Simulation summary

| crystal | symmetry | theory | volume [Å³ per atom] | experiment |
|---|---|---|---|---|
| orthorhombic Pb2OF2 | Cmme, orthorhombic | DFT-r2SCAN | 19.7 | Pb2OF2 (P42/nmc): volume = 19.02 Å³/atom (diffraction) |
| Ta3SbS6 | Cm | DFT-r2SCAN | 20.4 | - |
| rhombohedral CsBeI3 | R3m, rhombohedral | DFT-r2SCAN | 44.8 | - |
| orthorhombic PbTiO3 (PTO) | Cmcm, orthorhombic | DFT-HSE06 | 15.4 | PbTiO3 (P4mm): volume = 12.62 Å³/atom (298 K, diffraction) |
| Ti7C3O5 | P3m1 | r2SCAN+rVV10 | 10.3 | - |
| tetragonal Zr3Sb | I-4, tetragonal | DFT-r2SCAN | 23.2 | - |
| rhombohedral PtBeSi3 | R3m, rhombohedral | DFT-r2SCAN | 16.1 | - |
| Pb2FeVO6 | Cm | r2SCAN+U | 13.2 | - |
| trigonal SrAl2Si2 | P-3m1, trigonal | DFT-r2SCAN | 22.6 | - |
| tetragonal BaNi2Ge2 | I4/mmm, tetragonal | DFT-r2SCAN | 20.3 | - |
| orthorhombic InAlSe3 | Cmc21, orthorhombic | r2SCAN+rVV10 | 25.7 | - |
| monoclinic Zr(CN2)2 | C2/c, monoclinic | r2SCAN+rVV10 | 15.1 | - |
| tetragonal BaIn4 | I4/mmm, tetragonal | r2SCAN+rVV10 | 29.7 | - |
| LiTl | Pm-3m | DFT-r2SCAN | 20.5 | volume = 20.27 Å³/atom (diffraction) |
| monoclinic BaSr2TeO6 | P21/c, monoclinic | DFT-r2SCAN | 15.0 | - |
| monoclinic Lu4Nb2O11 | P2, monoclinic | DFT-r2SCAN | 12.6 | - |
| orthorhombic CdInCl3 | Pnma, orthorhombic | r2SCAN+rVV10 | 25.7 | - |
| monoclinic Li2Zr5S8 | C2/m, monoclinic | DFT-r2SCAN | 18.8 | - |
| Sr2Nb2O7 | Cmc21 | DFT-r2SCAN | 13.9 | volume = 13.58 Å³/atom (diffraction) |
| tetragonal Ba5SrPtHg2 | I4mm, tetragonal | DFT-r2SCAN | 44.2 | - |
| rhombohedral KGeAs | R3m, rhombohedral | DFT-r2SCAN | 27.4 | - |
| CrO3 | Ama2 | r2SCAN+rVV10 | 13.7 | volume = 14.71 Å³/atom (diffraction) |
| cubic ordered Ta0.5Nb0.5 | Pm-3m, cubic | DFT-r2SCAN | 18.1 | - |
| PdGeS3 | C2/m | rev-vdW-DF2 | 21.5 | - |